Computed values

crystal, symmetry, system, method, calculated band gap [eV], experimental value
Ag3Ga, "Pm-3m, cubic", biaxially strained by +1.6% in the (111) plane, vdW-DF3-opt1, 0.0, -
ordered Cd0.75Hg0.25S0.25Te0.75, "Pm, monoclinic", external pressure of 3 GPa, HSE06 hybrid DFT, 1.0, -
ZnTe (zinc telluride), "R-3m, rhombohedral", -, r2SCAN+D3(BJ), 1.2, "ZnTe (cubic, F-43m): band gap 2.2 eV (298 K)"
Ag3PS4 (silver orthothiophosphate), "Pmn21, orthorhombic", biaxially strained by -1% in the (100) plane, r2SCAN+D4, 1.6, "unstrained Ag3PS4 (Pmn21): band gap 2.43 eV (powder, diffuse reflectance)"
AlBP2, "P3m1, trigonal", in the unit cell of GaBP2, HSE06 hybrid DFT, 1.2, -
Bi2O2S (bismuth oxysulphide), "Pnnm, orthorhombic", -, GGA-PBEsol, 0.8, -
Be2Al2Si2P3N3, P1, -, DD-r2SCANH, 1.9, -
Mg3BN3, P63/m, at 3 GPa, DSH, 3.8, -
V3Ru, Immm, -, DFT-LDA, 0.0, -
YVO4 (yttrium vanadate), "Cmcm, orthorhombic", -, HSE06 hybrid DFT, 4.8, YVO4 (I41/amd): band gap 3.7 eV (host lattice of activated phosphor)
CaHfCu2, P4/mmm, -, HSE06 hybrid DFT, 0.0, -
Sc2SSe2, Immm, +1.5% biaxial strain in the (001) plane, r2SCAN0, 2.3, -
BaCaN12, Pm, -, HSE06 hybrid DFT, 5.0, -
ordered Al0.5Ga0.5Te0.25Se0.5S0.25, "Pm, monoclinic", -, HISS+SOC, 2.0, -
15R-carborundum, "R3m, rhombohedral", external pressure of 5 GPa, r2SCAN+D3(BJ)-ATM, 2.3, "SiC (15R, R3m) at ambient pressure: band gap 2.9 eV (indirect)"
Mo2Rh, "I4/mmm, tetragonal", -, HSE06 hybrid DFT, 0.0, -
RhIr4Al5, "P4/mmm, tetragonal", -, r2SCAN meta-GGA, 0.0, -
ScZnIn, F-43m, -, MS-PBEl, 0.0, -
CuGaCl4, "I-4, tetragonal", biaxially strained by -1% in the (001) plane, DFT-LDA, 2.0, -
ordered In0.5Ga0.5As0.25P0.75, "R3m, rhombohedral", -, LAK, 0.7, -
Sr2TlInBr6, R3, -, DSH, 5.5, -
MoAuSe4, "P2/m, monoclinic", -, PBEsol+DMFT, 0.0, -
Hf2Ga, "I4/mmm, tetragonal", -, HSE06 hybrid DFT, 0.0, "Hf2Ga (C16 (Al2Cu type), I4/mcm): band gap 0 eV (a metal, no gap)"
Ta4WCr, "P4/mmm, tetragonal", -, rVV10, 0.0, -